Calculated properties

formula; symmetry; method; cell volume per atom [Å3/atom]; measured
CdI2-type FeBr2; P-3m1; r²SCAN+rVV10; 25; volume = 25.63 Å³/atom (293 K, diffraction)